{"formula": "pyrochlore-type scandium disilicate", "case": "at 4 GPa", "expt.": "Sc2Si2O7 (C2/m) at ambient pressure: volume = 11.47 Å³/atom (diffraction)", "xc": "DFT-PBEsol", "average volume per atom [A^3/atom]": 8.9}